formula	symmetry	case	functional	remark	result	measured
Mn$_{2}$CoNi	P2/m	-	MEAM (force field)	-	cell volume per atom 12 Å³ per atom	-
TiSiC$_{2}$	P3m1	-	r²SCAN	-	cell volume per atom 12 Å³ per atom	-
Mg2Sb2O5	P-3m1	-	rev-vdW-DF2	-	formation energy -1.8 eV atom⁻¹	-
Al2SeS	Pmn21	-	GW (G₀W₀@PBE)	-	calculated bandgap energy 2.7 eV	-
AuAsP$_{2}$O$_{7}$	C2	-	SevenNet-l3i5+D3(BJ) (machine-learned potential)	-	cell volume per atom 13 Å³ per atom	-
CuInF$_{2}$Cl$_{2}$	P4mm	-	PBE+D3(BJ)	-	cell volume per atom 17 Å³ per atom	-
Bi$_{4}$Sb$_{2}$Se$_{9}$	-	sheet	PBEsol	-	CBM depth below vacuum 5.1 eV	-
HfSn3O8	P2/m	-	PBEsol	-	formation energy -2.2 eV atom⁻¹	-
anatase TiO2	I41/amd	at 10 GPa	PBE	-	relative enthalpy ΔH vs. the P21/c polymorph 43.28 meV/atom	-
InNbCS	R3m	-	r²SCAN	-	cell volume per atom 18 Å³ per atom	-
MgGeN$_{2}$	R3m	(0001)-plane biaxial strain: +1.5%, cell clamped out of plane	revPBE+D3(BJ)	-	calculated minimum direct band gap 0.179 eV	MgGeN2 (Pna21): band gap = 4.28 eV (film, optical transmittance)
CuSn$_{2}$	Cmmm	lattice parameters set to CuIn$_{2}$ values	PW91	-	density of states N(E) averaged over approximately E$_{F}$ ± 0.2 eV 0.392 states/eV per atom	-
PbGe$_{5}$	I$\bar{4}$m2	-	LDA	-	cell volume per atom 24 Å³ per atom	-
SbBN2	C2/m	-2.4% biaxial strain in the (100) plane	rVV10	doubtful: the gap is so narrow that the bands may be crossed or inverted	calculated minimum direct band gap 0.755 eV	-
ZnCdHg$_{2}$S$_{2}$Te$_{2}$	P3m1	+1% equibiaxial strain in (0001)	LDA	-	strain component in the direction normal to (0001) -0.761 %	-
ReB4	Immm	-	MACE-MPA-0 (machine-learned potential)	-	softest optical mode frequency at q = 0 (negative if unstable) 187.1 1/cm	-
Sb$_{2}$SeTe$_{2}$	R3m	uniaxially strained by +0.5% along [1$\bar{1}$00]	PBE+D3(BJ)	-	calculated minimum direct band gap 0.186 eV	unstrained Sb2SeTe2 (alloy, R-3m): band gap = 0.24 eV (300 K, infrared transmission)
Ti3C2Sn	P63/mmc	on the lattice of Ti3C2Ge	LDA (VWN)	-	density of states N(E) averaged over approximately E$_{F}$ ± 0.4 eV 0.305 states/eV per atom	-
InGaAlP$_{3}$	P3m1	-	r²SCAN	-	hole effective mass (harmonic mean over directions) 0.272 m₀; Hill-averaged shear modulus G$_{H}$ 45.81 GPa; E$_{VRH}$ 115.5 GPa; single-crystal elastic constant C11 147.8 GPa; single-crystal elastic constant C12 48.77 GPa	-
Si$_{4}$GeSn$_{3}$	P2	-	LDA	-	formation energy 0.1 eV atom⁻¹	-
MnFe$_{4}$B$_{2}$Ge	I4/mcm	-	PBE	-	formation energy -0.3 eV atom⁻¹	-
In$_{2}$PAs	P$\bar{4}$m2	-	SevenNet-0 (machine-learned potential)	-	Hill-averaged shear modulus G$_{H}$ 22.10 GPa; E$_{VRH}$ 57.80 GPa; single-crystal elastic constant C11 85.04 GPa; single-crystal elastic constant C12 32.12 GPa; single-crystal elastic constant C13 37.57 GPa; single-crystal elastic constant C33 68.30 GPa	-
LaAl$_{2}$NbO$_{7}$	Cmcm	-	MACE-MPA-0 (machine-learned potential)	-	formation energy -3.0 eV atom⁻¹	-
ZrTiS$_{2}$Se$_{2}$	-	sheet, +2% uniaxial strain along the shortest lattice vector	r²SCAN	-	calculated minimum direct band gap 0.499 eV	-
WMoZn$_{12}$	R$\bar{3}$m	-4.5% equibiaxial strain in (0001)	PW91	doubtful	density of states N(E) averaged over approximately E$_{F}$ ± 0.4 eV 0.368 states/eV per atom; spin polarization P close to the Fermi level -5.94 %	-
Hf$_{2}$IrAgSn$_{2}$	R3m	uniaxially strained by +1.6% along [1$\bar{1}$00]	PET-OMat-S+D3(BJ) (machine-learned potential)	-	cell volume per atom 22 Å³ per atom	-
HfTi2TaO8	Pm	-	MACE-MPA-0 (machine-learned potential)	-	Hill-averaged shear modulus G$_{H}$ 79.05 GPa; E$_{VRH}$ 205.9 GPa; polycrystalline Poisson's ratio ν (Hill average) 0.302; longitudinal wave velocity of the polycrystalline aggregate 6.343 km s⁻¹; isotropic aggregate V$_{S}$ 3.379 km s⁻¹; Debye temperature from elastic constants 495.7 K	-
cubic AlAs	-	+2.25% equibiaxial strain in (001)	r²SCAN	-	ΔE vs. the undeformed cell 8.148 meV/atom; mean in-plane stress σ$_{∥}$ (positive = tensile) 2.509 GPa	-
InGa$_{3}$Al$_{2}$N$_{6}$	P3m1	+1% equibiaxial strain in (11$\bar{2}$0)	PBEsol	-	calculated bandgap energy 0.9 eV	-
AuGa$_{2}$	Fm$\bar{3}$m	-	rev-vdW-DF2	-	cell volume per atom 20 Å³ per atom	volume = 18.57 Å³/atom (diffraction)
Pb$_{3}$Sn	P$\bar{4}$m2	-	PBE	-	formation energy 0.2 eV atom⁻¹	-
HfZr	R-3m	-	PBE	-	cell volume per atom 23 Å³ per atom	-